Within DFT (r2SCAN), CaNiSi2 (P63/mmc) is found to have a density of states within about 0.2 eV of the Fermi level of 0.293 states/eV per atom.

Within DFT (r2SCAN), SiO2 (P21/c) (-2.4% biaxial strain in the (001) plane) is found to have a volume of 13.8 Å³/atom. Experiment gives unstrained SiO2 (P3121) a volume of 12.62 Å³/atom (diffraction).

Co3NiCu8 (P-3m1) was studied in hybrid DFT (HSE06), where its theoretical band gap equals 0.00 eV.

Y4AsTe3 (Cmmm) was studied in PET-OMAD-S (machine-learned potential), where its volume equals 27.0 Å³/atom.

Within MS1, In2GaBAs4 (Pmm2) (remark: doubtful: the cell isn't fully relaxed) is found to have a volume of 23.0 Å³/atom.

BaSrCd4In2Ga2 (Amm2) was studied in r2SCAN+rVV10+SOC, where its volume equals 25.6 Å³/atom.

Within N12, In5AlAs6 (P3m1) (-2.25% [1-100] uniaxial strain) is found to have a lowest optical phonon at the zone centre (negative if imaginary) of 28.58 cm⁻¹.

Within hybrid DFT (HSE06), Ba2Ag6AlGa3 (P-6m2) (remark: doubtful) is found to have a density of states within about 0.4 eV of the Fermi level of 0.453 states/eV per atom.

Ba6Se3Te2S (C2/m) was studied in hybrid DFT (HSE06), where its highest zone-centre vibration of the computed cell equals 178.6 cm⁻¹ and its energy of mixing from Ba2SeTe and Ba2SeS in the P4/mmm structure equals 1.316 meV/atom.

Within DFT (PBEsol), MoCr8 (I4/mmm) is found to have a density of states within about 0.2 eV of the Fermi level of 0.687 states/eV per atom, a shear modulus (Hill average) of 128.0 GPa, a Young's modulus (Hill average) of 333.0 GPa, an elastic constant C11 of 514.2 GPa, an elastic constant C12 of 159.2 GPa and an elastic constant C13 of 161.2 GPa.

InGa2AlSb4 (I-4) was studied in DFT (PBEsol), where its elastic constant C33 equals 74.56 GPa, its elastic constant C44 equals 35.32 GPa, its Poisson's ratio (Hill average) equals 0.266, its Vickers hardness (empirical estimate) equals 4.177 GPa, its longitudinal speed of sound in a polycrystal equals 4.046 km/s and its transverse speed of sound in a polycrystal equals 2.285 km/s.

Within DFT (LDA), Ge6S2Te3Se (Cm) (remark: doubtful: it includes the strain energy of another functional's geometry) is found to have an energy of formation of -0.17 eV/atom.